## tetragonal TiGeO₄ in P4̄2₁m, No. 113, with the lattice vectors of SnGeO₄
DFT (LDA) results
calculated band gap: 1.12 eV

## hexagonal ordered W₀.₅Mo₀.₅Se₂ in P6̄m2, No. 187
PBE+D3(BJ) results
calculated band gap: 0.78 eV
measured: W0.5Mo0.5Se2 (monolayer, P63/mmc): optical gap = 1.57 eV (monolayer, 300 K, photoluminescence)

## double perovskite Cs2AgInF6 in Fm-3m
HSE06@PBE results
calculated band gap: 4.07 eV

## trigonal zirconium ditelluride in P3̄m1, No. 164
vdW-DF-C09 results
calculated band gap: 0.00 eV

## tetragonal SnInAg₆ in P4/mmm, No. 123, +3% isotropic strain within the (001) plane
DFT-PBE results
calculated band gap: 0.00 eV

## tetragonal ordered InP₀.₅As₀.₅ in P4̄m2, No. 115
GW (G0W0@PBE) results
calculated band gap: 0.64 eV

## monoclinic Ti₄SSe₆Te in Pm, No. 6
PBE+D3(BJ) results
calculated band gap: 0.00 eV

## orthorhombic Hf₂SrCaO₆ in Pmm2, No. 25
DFT-PBEsol results
calculated band gap: 3.61 eV

## rhombohedral Hf₂ZnMgO₆ in R3, No. 146
GW (G0W0@PBE) results
calculated band gap: 6.18 eV

## MgZnIn4O8 in F-43m, at 3 GPa
HSE06@PBE results
calculated band gap: 3.08 eV

## rhombohedral Li₂SbNbO₆ in R3̄, No. 148, ε_[112̄0] = -1%, uniaxial
PW91 results
calculated band gap: 2.88 eV

## LiAlNb2O6 in Pmm2, at 4 GPa
DFT-PBEsol results
calculated band gap: 0.00 eV

## orthorhombic Hf₅Ta₃Si₈ in Pmm2, No. 25
DFT-PBE results
calculated band gap: 0.00 eV

## monoclinic ordered Sn₀.₅Si₀.₅Se₂ in C2, No. 5
HSE06@PBE results
calculated band gap: 1.78 eV

## h-boron nitride, +0.75% isotropic strain within the (0001) plane
LDA (VWN) results
calculated band gap: 3.31 eV
measured: unstrained BN (hexagonal, P63/mmc): band gap = 5.8 eV (direct)

## GaIn₃Se₃S, 2D slab
revPBE+D3(BJ) results
calculated band gap: 1.91 eV

## trigonal PrAgH₂ in P3̄m1, No. 164, under 1.5 GPa pressure
DFT-PBEsol results
calculated band gap: 0.00 eV

## cristobalite-like boron phosphate
DFT (LDA) results
calculated band gap: 7.78 eV

## monoclinic ordered Ga₁.₅Al₀.₅O₃ in Cm, No. 8, +3.6% uniaxial deformation along [100], cell otherwise fixed
DFT-r2SCAN results
calculated band gap: 3.09 eV
measured: Ga1.5Al0.5O3 (alloy, monoclinic beta, C2/m): band gap = 5.15 eV (film, XPS energy loss onset)

## zinc-blende ZnS in F-43m, +1% biaxial strain in the (111) plane, other dimensions held
DFT-PBE results
calculated band gap: 2.11 eV
measured: unstrained ZnS (sphalerite, F-43m): band gap = 3.6 eV

## Pt3PdGe2Si2 in Pm, +1.6% uniaxial strain along [001]
DFT-PBEsol results
calculated band gap: 0.00 eV

## LiAlI4 in P-4m2
optB88-vdW results
remark: doubtful: the gap is so narrow that the bands may be crossed or inverted
calculated band gap: 0.13 eV

## rhombohedral Fe₃Bi₃S₈ in R3̄m, No. 166
DFT-PBE results
calculated band gap: 0.00 eV

## anatase hafnium oxide, +1.2% shear deformation between [110] and [001]
DFT-PBEsol results
calculated band gap: 4.39 eV
measured: unstrained HfO2 (phase not stated): band gap = 5.6 eV

## orthorhombic In₃PAsSb in Imm2, No. 44
DFT-HSE06 results
calculated band gap: 0.64 eV

## Be2InN2Cl in P-6m2
HSE06@PBE results
calculated band gap: 2.00 eV

## monoclinic ordered HfSi₀.₅Ge₀.₅ in C2/m, No. 12
WC results
calculated band gap: 0.00 eV

## monoclinic Cd₆SSe₂Te₃ in Cm, No. 8, -2.25% biaxial (001) strain at constant perpendicular cell length
DFT-PBEsol results
calculated band gap: 0.22 eV

## monoclinic TaTi₃Si₈ in Cm, No. 8, ε_[010] = +1.2%, uniaxial
AM05 results
calculated band gap: 0.00 eV

## cubic InAgPdRe in F4̄3m, No. 216
revPBE results
calculated band gap: 0.00 eV

## germanium disulfide-II, -0.5% isotropic strain within the (110) plane
DFT-r2SCAN results
calculated band gap: 2.74 eV
measured: unstrained GeS2 (amorphous): optical gap = 3.2 eV (298 K, approximate)

## trigonal silver aluminate in P3m1, No. 156
MS2 results
calculated band gap: 0.00 eV
measured: AgAlO2 (Pna21): band gap = 2.95 eV (powder)